AlLaO3 (P6_3/mmc)
functional: DFT-LDA
computed minimum direct energy gap: 3.451 eV
lab value: AlLaO3 (R-3c): band gap 5.6 eV (single crystal, optical measurement)

Si3Sn (Pmmn), (010) plane strained biaxially by -1.5%
functional: HSE06 hybrid DFT
remark: without LO-TO splitting
highest Γ-point phonon frequency: 514 cm⁻¹

O2S (P2_12_12_1), P = 4 GPa
functional: B3LYP
computed energy gap: 3.97 eV

CaCu2S2Se2Si (Fmm2)
functional: DFT (PBEsol)
remark: doubtful: it relaxed to a cell whose proportions differ from the given one's by over 8%
static refractive index n(0) averaged over directions: 2.763

Ca2FP (Pmmn)
functional: r2SCAN meta-GGA
heat of formation: -2.41 eV per atom

ZrCo2As2 (I4/mmm)
functional: r2SCAN meta-GGA
heat of formation: -0.48 eV per atom

C3V2W (Amm2)
functional: DFT (PBEsol)
directionally averaged resistivity–mean free path product: 9.172 10⁻¹⁶ Ω m²
isotropic Poisson ratio (VRH): 0.265
polycrystalline longitudinal elastic wave velocity v_l: 7.808 km s⁻¹
polycrystalline transverse sound velocity: 4.415 km s⁻¹
Debye temperature from elastic wave velocities: 691.0 K

tetragonal C2Sr, (001) plane strained biaxially by -1.5%
functional: LAK
strain energy: 3.843 meV/atom
mean in-plane stress σ_∥ (positive = tensile): -1.966 GPa

S5Se3Sn3Ti (P3m1)
functional: rVV10
remark: doubtful: the gap is so narrow that the bands may be inverted
hole effective mass (harmonic mean over directions): 0.314 mₑ

L10 IrTa
functional: r2SCAN meta-GGA
volume per atom: 15.8 Å3/atom
lab value: IrTa (Pmma): volume 15.47 Å³/atom (diffraction)

SnSiO4 (I-4), -1.2% uniaxial strain along [100]
functional: PET-OMat-S (machine-learned potential)
strain energy: 0.291 meV/atom
axial stress under uniaxial loading (tensile positive): -0.430 GPa

Al2GeRu2 (P-3m1)
functional: HSE06 hybrid DFT
bulk modulus K: 182 GPa